Calculated properties

compound & symmetry & system & method & remark & result & experiment \\
\hline
ordered W0.5Mo0.5O3 & P4/mmm & - & PET-OMat-S (machine-learned potential) & - & shear modulus (Hill average) 127.3 GPa; Young's modulus (Hill average) 316.8 GPa; elastic constant C11 561.9 GPa; elastic constant C12 29.41 GPa; elastic constant C13 28.08 GPa; elastic constant C33 561.4 GPa & - \\
face-centered cubic palladium & - & - & AM05 & - & volume 14.4 Å³ per atom & volume = 14.75 Å³/atom (diffraction) \\
Pd2SnGe & Pmn21 & -3% uniaxial strain along [100] & r²SCAN & - & lattice constant a 3.520 Å; lattice constant b 6.252 Å; lattice constant c 6.432 Å; density 9.482 g/cm³; mean distance to the nearest neighbour 2.581 Å; shortest distance from Sn to its first shell of neighbours 2.692 Å & - \\
LuOs3B2 & P6/mmm & (10-10) in-plane biaxial strain of +0.8% & GGA-PBE & - & density of states within about 0.2 eV of the Fermi level 0.530 states/eV per atom; energy relative to the unstrained cell 2.294 meV/atom; mean in-plane stress, positive in tension 3.311 GPa & - \\
Ga2Te5 & I4/m & - & GGA-PBE & - & volume 33.3 Å³ per atom & - \\
ordered Si0.75Ge0.25O2 & C2 & - & GGA-PBEsol & - & volume 14.8 Å³ per atom & - \\
Ca2Cd2SbAsI2 & Fmm2 & - & GGA-PBE & - & volume 42.2 Å³ per atom & - \\
PdCu3As2 & P-4m2 & - & SCAN & - & density of states within about 0.2 eV of the Fermi level 0.328 states/eV per atom & - \\
Mg14ZnGa & Amm2 & - & GGA-PBE & - & density of states within about 0.4 eV of the Fermi level 0.376 states/eV per atom & - \\
HfZrO4 & Pmmn & - & optB86b-vdW & - & calculated smallest direct gap 4.234 eV & - \\
Sn5SbAs6 & Cm & (100) in-plane biaxial strain of -1% & vdW-DF-cx & - & density of states within about 0.4 eV of the Fermi level 0.398 states/eV per atom & - \\
CoNi3 & R-3m & - & GGA-PBEsol & - & net magnetic moment 0.87 μB per atom & CoNi3 (Fm-3m): saturation moment per atom = 0.9 μB (extrapolated to 0 K and infinite field, magnetic induction) \\
MgGeO3 (magnesium metagermanate) & R32 & +2.4% equibiaxial strain in (0001), other strain components zero & GGA-PBEsol & - & mean in-plane stress, positive in tension 9.734 GPa & - \\
In6PAs5 & P3m1 & - & revPBE+D3 & doubtful: it includes the strain energy of another functional's geometry & formation energy -0.27 eV per atom & - \\
In2O3 (indium(III) oxide) & Fdd2 & - & PBE+D4 & - & hole mass (harmonic mean over directions) 1.071 m_e & - \\
TlInBi2 & P4/mmm & - & SevenNet-0 (machine-learned potential) & - & shear modulus (Hill average) 3.69 GPa; Young's modulus (Hill average) 10.67 GPa; elastic constant C11 39.00 GPa; elastic constant C12 36.05 GPa; elastic constant C13 29.14 GPa; elastic constant C33 33.33 GPa & - \\
Pb2CdS3 & P-3m1 & at the lattice parameters of Pb2ZnS3 & WC & - & calculated smallest direct gap 0.509 eV & - \\
GaSc3AlN5 & Cm & - & MS2 & - & hole mass (harmonic mean over directions) 0.476 m_e & - \\
ordered FeGe0.25Si0.75 & R3 & (0001) in-plane biaxial strain of -1% & GGA-PBE & doubtful: the gap is so narrow that the bands may be crossed or inverted & calculated band gap 0.08 eV & - \\
Ga2AlBAs4 & P3m1 & - & GGA-PBEsol & - & volume 20.4 Å³ per atom & - \\
GeSb2Te4 (GST124) & R-3m & (0001) in-plane biaxial strain of -0.5% & GGA-PBEsol & - & strain normal to the (0001) plane 0.598 % & - \\
VFeP2S6 & C2 & (001) in-plane biaxial strain of +1% & HSE & - & calculated band gap 2.28 eV & - \\
Zr3GeO8 & I-42m & - & GGA-PBEsol & doubtful & mean electron effective mass 1.25 electron masses & - \\
Li4AsI & I4/mmm & - & DFT-LDA & - & calculated band gap 0.00 eV & - \\